| Crystal | Space group | Case | measured | Functional | Remark | Calculated band gap [eV] |
|---|---|---|---|---|---|---|
| jeppeite (potassium hexatitanate) | C2/m | on the r2SCAN structure | band gap 3.5 eV (powder) | DD-r2SCANH | - | 5.2 |
| zinc manganite | I4₁/amd | - | band gap 1.7 eV (spinel, p-type) | r²SCAN | - | 1.2 |
| CsCdInTe3 | C2/c | on the r2SCAN+rVV10 structure | band gap 1.78 eV (monoclinic) | G0W0 from r2SCAN, plus r2SCAN's shift by spin-orbit coupling | - | 2.3 |
| mullite-type Bi₂Fe₄O₉ | - | - | band gap 2.1 eV (approximate value) | PBE+D3 | D3 may have made this false | 0.7 |
| KCu4AsS4 | P21 | - | - | HSE06+D3 | - | 2.3 |
| aluminium oxyhydroxide | Pmn2₁ | - | - | vdW-DF-cx | - | 6.0 |
| Hg₃K₂S₈Sn₂ | Aea2 | on the r2SCAN+rVV10 structure | band gap 2.39 eV (α, orthorhombic) | HSE06 | - | 2.1 |
| T′-phase neodymium cuprate | - | on the r2SCAN+U structure | - | CAM-B3LYP | 4f levels left out | 5.3 |
| Bi₃CsSe₅ | Pnma | - | - | r2SCAN0 | - | 2.2 |
| orthorhombic palladium diselenide | - | - | band gap 0.5 eV (layered pentagonal, optical transmission and reflection) | vdW-DF2 | - | 0.1 |
| BiCdClO₂ | P2₁/m | on the r2SCAN+rVV10 structure | - | HSE06 with spin-orbit coupling | - | 4.1 |
| chalcopyrite zinc germanium arsenide | - | on the r2SCAN structure | band gap 1.16 eV (chalcopyrite) | DD-RSH-CAM with spin-orbit coupling | - | 1.1 |
| laurite (ruthenium disulphide) | - | on the r2SCAN structure | band gap 1.4 eV | HISS | - | 2.3 |
| kesterite-type copper zinc tin sulfide | - | on the r2SCAN structure | - | DD-r2SCANH with spin-orbit coupling | - | 1.2 |
| α-CsCl | Pm-3m | on the r2SCAN+rVV10 structure | band gap 8.3 eV | CAM-B3LYP | - | 9.7 |
| Fe2BP3O12 | P63/m | - | - | r2SCAN0 | - | 5.7 |